Simulation summary

| Crystal | Space group | Functional | Volume [Å³ per atom] | experiment |
|---|---|---|---|---|
| tetragonal Ta2MoBe2 | #127 | r2SCAN meta-GGA | 13.4 | - |
| triclinic Li4Ni3Ti3Sb2O16 | #1 | r2SCAN+U | 10.8 | - |
| triclinic Ba4LuAu7F32 | #1 | r2SCAN meta-GGA | 16.6 | - |
| hexagonal Hf3Ta2Ge3C | #193 | r2SCAN meta-GGA | 16.1 | - |
| monoclinic Ba2Zn2(AsO4)2(TeO3) | #14 | r2SCAN meta-GGA | 15.7 | - |
| double perovskite Sr2ZnMoO6 | #87 | r2SCAN+rVV10 | 12.3 | volume = 12.46 Å³/atom (diffraction) |
| orthorhombic SrFeSbO5 | #55 | r2SCAN meta-GGA | 13.2 | - |
| hexagonal Zr5Sn4 | #193 | r2SCAN meta-GGA | 22.4 | - |
| MgHgTe2 | R3m | HSEsol | 33.5 | - |
| orthorhombic Ni5IrIn3Pb3 | #25 | r2SCAN meta-GGA | 18.3 | - |
| rhombohedral NdAg3Te3 | #148 | r2SCAN+rVV10 | 27.9 | - |
| tetragonal Pd4Se | #114 | r2SCAN meta-GGA | 15.8 | - |
| B2 MgAg | - | r2SCAN meta-GGA | 18.0 | volume = 17.64 Å³/atom (diffraction) |
| tetragonal TaMoN | #129 | revTPSS | 12.2 | volume = 12.34 Å³/atom (diffraction) |
| tetragonal RaY2O2 | #139 | r2SCAN+rVV10 | 29.3 | - |
| Sc2PtSi3 | Fmmm | r2SCAN meta-GGA | 17.4 | - |
| tetragonal Ba2NbO4 | #139 | r2SCAN meta-GGA | 16.1 | - |
| tetragonal BaZnBi2 | #139 | r2SCAN+rVV10 | 31.7 | - |
| Ru3Ge7 | Im-3m | r2SCAN meta-GGA | 16.3 | - |
| hexagonal Rb2ThSi3O9 | #176 | r2SCAN meta-GGA | 16.4 | volume = 16.34 Å³/atom (293 K, diffraction) |
| cubic ZrAl3 | - | r2SCAN meta-GGA | 17.0 | ZrAl3 (I4/mmm): volume = 17.34 Å³/atom (diffraction) |
| orthorhombic Sc2Co3Ge5 | #36 | r2SCAN meta-GGA | 14.8 | - |
| Hf2TaMn3 | P-3m1 | r2SCAN meta-GGA | 15.1 | - |
| Rh3Al5 | Cmmm | r2SCAN meta-GGA | 13.9 | - |
| hexagonal Hf2Ga3C4 | #194 | DFT-LDA | 11.7 | - |
| monoclinic Sc5N4 | #12 | r2SCAN meta-GGA | 12.8 | - |
| orthorhombic Tl2Cu2GeSe4 | #72 | r2SCAN+rVV10 | 23.6 | - |
| orthorhombic SmGaSb2 | #20 | r2SCAN+rVV10 | 25.8 | volume = 25.77 Å³/atom (295 K, diffraction) |
| tetragonal NaCaBi2 | #123 | r2SCAN meta-GGA | 29.2 | - |
| K3Ag3As2 | R-3m | r2SCAN+rVV10 | 26.9 | volume = 27.64 Å³/atom (diffraction) |
| orthorhombic ordered Sn0.875Ge0.125O2 | #71 | r2SCAN meta-GGA | 11.8 | - |
| triclinic BaSr8Hg7S16 | #2 | HSEsol | 26.8 | - |